Computed values

Compound	Space group	System	experiment	Method	Remark	Atomic volume [Å3/atom]
Hf3Zr3Pt4Ni2	P-1	2 + 2 superlattice	-	r2SCAN+rVV10	-	17.9
AgLaPdPtAl2	P2/m	1 + 1 superlattice	-	r²SCAN	-	19.4
cubic CdSe	F-43m, #216	-	CdSe (P63mc): volume 28.05 Å³/atom (diffraction)	LDA	-	27.1
Mg₄PdPtCu₆	R-3m, #166	2 + 2 superlattice	-	EAM (force field)	doubtful: it relaxed to a cell whose proportions differ from the given one's by over 8%	15.6
Rb₂ZrI₃Br₃	R3m, #160	1 + 1 superlattice	-	PET-OMat-S (machine-learned potential)	-	42.4
HgGeSe	Pmmn, #59	-	-	r²SCAN	doubtful: it relaxed to a cell whose proportions differ from the given one's by over 8%	27.5
CdTiAlGa	Pmmm, #47	3 + 3 superlattice	-	MACE-MPA-0 (machine-learned potential)	-	16.9
Sr2SbBr	R-3m	-	-	HSE	-	37.3
NbAu₄Ag	P4/mmm, #123	-	-	GAM	-	18.5
MnCoFe₂	P4/mmm, #123	1 + 1 superlattice	-	MEAM (force field)	-	11.8